hybrid DFT (HSE06) run on BaLaNiO6Sb (space group Cm) finished: volume = 13.0 Å³ per atom
HSEsol run on MoRu (space group P-3m1) finished: volume = 14.2 Å³ per atom
MEAM (force field) run on Co4Pd (space group I4/mmm), +1.5% biaxial strain in the (100) plane finished: volume = 12.1 Å³ per atom
rVV10 run on C18H8N4O2 (space group C2/m), at 1 GPa finished: volume = 9.1 Å³ per atom; vs experiment: C18H8N4O2 (C2/m) at ambient pressure: volume = 10.04 Å³/atom (296 K, diffraction)
DFT (r2SCAN) run on CdNi2 (space group Pnma) finished: volume = 13.2 Å³ per atom
DFT (r2SCAN) run on AlBi2IS4 (space group C2/m) finished: volume = 26.5 Å³ per atom
r2SCAN+D3(BJ) run on SSi (space group Cmc2_1), +0.75% uniaxial strain parallel to [100] finished: volume = 22.2 Å³ per atom
rev-vdW-DF2 run on HfS2Se2Sn (space group C2/m) finished: volume = 24.4 Å³ per atom
r2SCAN+rVV10 run on ScNi2 (space group Fd-3m), +2% uniaxial strain along [001] finished: volume = 13.3 Å³ per atom; vs experiment: unstrained ScNi2 (Fd-3m): volume = 13.84 Å³/atom (diffraction)
MACE-MPA-0 (machine-learned potential) run on B20 PtAl (space group P213), +1.5% uniaxial strain along [110] finished: volume = 14.7 Å³ per atom
DFT (PBEsol) run on Cu6GePd (space group P-6m2) finished: volume = 12.2 Å³ per atom
TM run on cubic perovskite BaO3Zr finished: volume = 14.9 Å³ per atom; vs experiment: volume = 14.73 Å³/atom (diffraction)